{"formula": "BaSr3SbBr5", "sg": "No. 44", "case": "-0.8% biaxial strain in the (010) plane", "xc": "r²SCAN", "maximum first-shell bond length around antimony [Å]": 3.410, "strain perpendicular to the (010) plane [%]": 0.529}
{"formula": "In4As2PSb", "sg": "No. 82", "xc": "GFN1-xTB (tight binding)", "remark": "without LO-TO splitting", "maximum zone-center phonon frequency (no LO-TO splitting) [cm⁻¹]": 317}
{"formula": "Mg2CdZnS4", "sg": "P-4m2", "xc": "GGA-PBEsol", "Voigt–Reuss–Hill shear modulus [GPa]": 20.46, "VRH-averaged elastic modulus E [GPa]": 55.38, "single-crystal elastic constant C11 [GPa]": 98.36, "single-crystal elastic constant C12 [GPa]": 35.44, "single-crystal elastic constant C13 [GPa]": 55.09}
{"formula": "Cd3Hg2S4Te", "sg": "No. 44", "xc": "GGA-PBEsol", "formation energy [eV atom⁻¹]": -0.41}
{"formula": "LaGe5", "sg": "No. 71", "xc": "r²SCAN", "remark": "without LO-TO splitting", "maximum zone-center phonon frequency (no LO-TO splitting) [cm⁻¹]": 221}
{"formula": "TaNb2Mo3", "sg": "No. 123", "case": "on the lattice of TaW2Mo3", "xc": "TPSS", "density of states within about 0.2 eV of the Fermi energy [states/eV per atom]": 0.570}
{"formula": "KYS2", "sg": "No. 166", "expt.": "volume = 25.54 Å³/atom (293 K, diffraction)", "xc": "SCAN", "cell volume per atom [Å^3/atom]": 25.7}
{"formula": "B1 TaC", "case": "-1.5% uniaxial strain along [111]", "xc": "PET-MAD-S 1.6 (machine-learned potential)", "wavenumber of the lowest-lying optical phonon at the Brillouin zone centre (negative if imaginary) [cm⁻¹]": 514.0}
{"formula": "NbO", "sg": "No. 221", "case": "at 7.5 GPa", "xc": "r²SCAN", "density of states within about 0.2 eV of the Fermi energy [states/eV per atom]": 0.331, "Drude plasma energy ħω_p averaged over directions [eV]": 5.504, "direction-averaged resistivity scaling figure of merit (ρ_0λ) [10⁻¹⁶ Ω m²]": 11.00}
{"formula": "Mg2NiN2", "sg": "C2/m", "case": "-1.5% biaxial strain in the (001) plane", "xc": "HSE", "E(ε) − E(0) [meV atom⁻¹]": 4.379, "average in-plane stress (tensile positive) [GPa]": -3.904}
{"formula": "LiAlSe2", "sg": "No. 122", "expt.": "LiAlSe2 (Pna21): band gap = 3.6 eV (powder, optical band gap)", "xc": "HSE", "calculated minimum direct band gap [eV]": 3.968}
{"formula": "CaPbMo2O8", "sg": "No. 82", "xc": "PBEsol+U", "electron effective mass [m_0]": 2.02}
{"formula": "antiperovskite Ce3InN", "xc": "r²SCAN", "remark": "doubtful", "formation energy [eV atom⁻¹]": -1.00}
{"formula": "Sr2Al3", "sg": "No. 43", "xc": "optB88-vdW", "formation energy [eV atom⁻¹]": -0.32}
{"formula": "GeSi3C3Sn", "sg": "No. 8", "case": "+1% biaxial strain in the (010) plane", "xc": "rSCAN", "calculated minimum direct band gap [eV]": 0.402}
{"formula": "Y3GaAlSb5", "sg": "No. 160", "xc": "r²SCAN", "D_calc [g/cc]": 4.431, "mean nearest-neighbour (NN) spacing [Å]": 2.801, "unit cell dimension a [Å]": 4.575, "unit cell dimension c [Å]": 60.32, "average nearest-neighbor distance at the 4-coordinate Y site [Å]": 2.973}
{"formula": "NbSi5C6", "sg": "No. 156", "xc": "PET-OMAD-S (machine-learned potential)", "cell volume per atom [Å^3/atom]": 11.0}
{"formula": "Cd3Zn2SSe4", "sg": "No. 160", "xc": "r²SCAN+rVV10+SOC", "calculated minimum direct band gap [eV]": 1.017}
{"formula": "Mg3AlGaSe6", "sg": "No. 160", "xc": "GGA-PBEsol", "calculated E_gap [eV]": 0.24}
{"formula": "HfTa2W3", "sg": "No. 38", "case": "on the lattice of TiTa2W3", "xc": "GGA-PBEsol", "electron-phonon coupling constant λ": 0.541, "conduction-electron mean free path at 300 K [nm]": 7.036}
{"formula": "MgSc2HfO6", "sg": "No. 148", "xc": "GGA-PBEsol", "single-crystal elastic constant C33 [GPa]": 142.1, "single-crystal elastic constant C44 [GPa]": 42.69, "ν (Hill average)": 0.253, "v_L (polycrystal) [km s⁻¹]": 6.395, "transverse acoustic velocity v_T in polycrystalline form [km s⁻¹]": 3.675, "Debye temperature from elastic constants [K]": 530.5}
{"formula": "BeAl2Te3Se", "sg": "No. 1", "case": "+3% uniaxial strain along [100]", "xc": "GGA-PBEsol", "wavenumber of the lowest-lying optical phonon at the Brillouin zone centre (negative if imaginary) [cm⁻¹]": 72.36, "average ε_∞": 7.950, "isotropically averaged refractive index n(λ → ∞)": 2.820}
{"formula": "Y2PdSi", "sg": "No. 38", "xc": "GGA-PBEsol", "cell volume per atom [Å^3/atom]": 21.8}
{"formula": "RhSn", "sg": "No. 194", "xc": "WC", "density of states within about 0.2 eV of the Fermi energy [states/eV per atom]": 0.378, "mean Fermi speed [10⁵ m/s]": 7.709}